1. Zn2Na2Si2O7 (space group Ama2, no. 40): DFT (r2SCAN) bulk modulus 71 GPa
2. Ni3Co13 (space group Amm2, no. 38): DFT (r2SCAN) bulk modulus 226 GPa
3. Ir3Co5 (space group C2/c, no. 15): DFT (r2SCAN) bulk modulus 257 GPa
4. YAs3Te6 (space group P21/m, no. 11): r²SCAN+rVV10 bulk modulus 30 GPa
5. MgNa2Cl4 (space group Pbam, no. 55): DFT (r2SCAN) bulk modulus 30 GPa
6. Os2ThB2 (space group Fddd, no. 70): DFT (r2SCAN) bulk modulus 223 GPa
7. ZrHf3O8 (space group I-42m, no. 121): DFT (r2SCAN) bulk modulus 197 GPa
8. Ba2NBr (space group R-3m, no. 166): DFT (r2SCAN) bulk modulus 42 GPa
9. γ-orthorhombic boron: DFT (r2SCAN) bulk modulus 227 GPa; vs lab value: bulk modulus 227 GPa (gamma-B, orthorhombic, single crystal, single-crystal XRD under pressure)
10. diindium tritelluride (space group Imm2, no. 44): r²SCAN+rVV10 bulk modulus 25 GPa
11. In2Ni6Y3 (space group Im-3m, no. 229): DFT (r2SCAN) bulk modulus 98 GPa
12. Li3Au2In3 (space group R3m): r²SCAN+rVV10 bulk modulus 70 GPa
13. CrYTeO6 (space group P-31c, no. 163): DFT (r2SCAN) bulk modulus 162 GPa
14. Ni4GdB (space group P6/mmm, no. 191): DFT (r2SCAN) bulk modulus 171 GPa
15. Na2H4Te2O7 (space group P-1, no. 2): DFT (r2SCAN) bulk modulus 22 GPa
16. GdMgNi4 (space group F-43m): DFT (r2SCAN) bulk modulus 131 GPa
17. AlAg2BS4 (space group I-4, no. 82): DFT (r2SCAN) bulk modulus 83 GPa
18. CaRbI3 (space group Pnma, no. 62): DFT (r2SCAN) bulk modulus 14 GPa
19. Si2Te (space group Pmmn, no. 59): r²SCAN+rVV10 bulk modulus 37 GPa
20. MoAg2Te4O12 (space group C2/c, no. 15): DFT (r2SCAN) bulk modulus 41 GPa
21. Sr4SeS3 (space group C2/m, no. 12): DFT (r2SCAN) bulk modulus 50 GPa
22. 2H-molybdenum ditelluride: r²SCAN+rVV10 bulk modulus 40 GPa; vs lab value: bulk modulus 39.4 GPa (by x-ray diffraction under pressure, on a powder)
23. Bi3SbS6 (space group P21/m, no. 11): r²SCAN+rVV10 bulk modulus 36 GPa
24. BaDy2NiO5 (space group Pnma): r²SCAN+U bulk modulus 144 GPa